zinc-blende BeS [F-43m], temperature: 300, grain: 20 | Boltzmann equation in the hybrid HSE06 | orientationally averaged κph at T = 300 K from the BTE with HSE06 force constants: 168.75 W/mK | smallest principal value of the HSE06 BTE lattice thermal conductivity tensor at 300 K: 168.75 W/mK | ratio of largest to smallest principal lattice thermal conductivity at 300 K from the phonon Boltzmann equation at the HSE06 level: 1.00 | HSE06-BTE average phonon linewidth normalized by frequency at 300 K: 0.30 % | κC/(κP + κC) at 300 K (phonon BTE, HSE06): 0.48 % | orientation-averaged phonon thermal conductivity at 300 K for a crystallite size of 20 nm, calculated with the HSE06 hybrid functional: 21.8 W/mK
ZnIn2GeN4 [Pmn21], temperature: 300, grain: 20 | r2SCAN+rVV10 | r2SCAN BTE lattice thermal conductivity along c at 300 K: 37.88 W/mK
B-Nb2O5 | hybrid DFT (HSE06) | computed band gap: 4.07 eV [experimental value: Nb2O5 (amorphous): band gap 3.4 eV]
magnesium chromium iridium sulfide MgCrIrS4 [Imma] | hybrid DFT (HSE06) | computed band gap: 1.94 eV
Zr2CBr2 [P-3m1] | r2SCAN+D4 | bulk modulus K: 49 GPa
Li2TaNbIr2Ga2 [R3m] | r2SCAN+rVV10 | heat of formation: -0.65 eV/atom
sodium nickel silicide Na6Ni3Si34 [R-3m], temperature: 300 | DFT (r2SCAN) | four-phonon scattering fraction for heat-carrying modes at 300 K from the Boltzmann transport equation with r2SCAN: 14.6 % | phonon MFP at 50% of cumulative κL at 300 K from the Boltzmann transport equation with r2SCAN: 91.7 nm
LiBO2 [C2/m], gap: HSE06, wavelength: 589, thickness: 500 | r2SCAN with independent particles and HSE06's gap, at 589 nm | index of refraction at λ = 589 nm (if hν is below the direct bandgap): 1.62 | birefringence at 589 nm (if below the direct band gap): 0.251
yttrium bismuth oxide YBiO4 [C2/c], bands: hse06, direction: fastest, kelvin: 300, field: 300, length: 50 | ensemble Monte Carlo (on r2SCAN's valleys corrected by HSE06) | μe along the field (Monte Carlo): 160 cm2/V·s
GaSi2P [I-42d] | DFT (r2SCAN) | total magnetic moment per atom: 0.00 μB/atom
magnesium cadmium oxide Mg6CdO7 [R-3m] | hybrid DFT (HSE06) | heat of formation: -2.52 eV/atom
GeTe [Cmc21] | r2SCAN+D4 | shear modulus G: 13 GPa | elastic modulus (E): 33 GPa [experimental value: GeTe (R3m): shear modulus 23.4 GPa (ultrasonic pulse-echo time of flight); GeTe (rhombohedral, R3m): Young's modulus 58.5 GPa (ceramic, 300 K, derived from ultrasonic sound velocities)]